Experimentally, TiSnO3 (R-3) has a band gap of 1.82 eV (powder, diffuse reflectance).
Q: What does PBEsol give for cubic TiSnO3 (started as Pm-3m)?
A: The calculated band gap is 0.98 eV.

Task: estimate the HSE06+D3(BJ) result for C4H6As10 (P21/c).
Answer: calculated band gap 0.72 eV

Task: estimate the HSE12s result for ZnSr2GeN (P2_1/m, No. 11).
Answer: calculated band gap 0.00 eV

Task: estimate the vdW-DF2 result for Bi2CaGeO6 (R3, No. 146) (on the lattice of CaBi2NbO6).
Answer: calculated band gap 2.65 eV

Task: estimate the PBEsol result for Sn4MgN5 (Immm, No. 71).
Answer: calculated band gap 0.00 eV

Q: What does r2SCAN give for SnPb3SeSTe2 (Pm, No. 6) (Pm order with 20% unlike pairs)?
A: The calculated band gap is 0.79 eV.

Task: estimate the HSE06 result for Ga2Ni4YLa (P-6m2, No. 187) (+2.4% biaxial strain in the (0001) plane).
Answer: calculated band gap 0.00 eV

Task: estimate the HSE06 result for AlCr3N2 (P6_3/mmc, No. 194) (on the lattice of Ti3AlN2).
Answer: calculated band gap 0.00 eV

Task: estimate the LDA result for V5Mo (P-3m1).
Answer: calculated band gap 0.00 eV

Task: estimate the BEEF-vdW result for W2CrTe4Se2 (P3m1) (no spin).
Answer: calculated band gap 0.00 eV

Task: estimate the SOGGA result for Pb2SrBaTe4 (P2/m, No. 10).
Answer: calculated band gap 1.46 eV

Q: What does GW (G₀W₀@r2SCAN) give for Sr2Pb4O4BrCl3 (P1) (-1% biaxial strain in the (001) plane)?
A: The calculated band gap is 3.45 eV.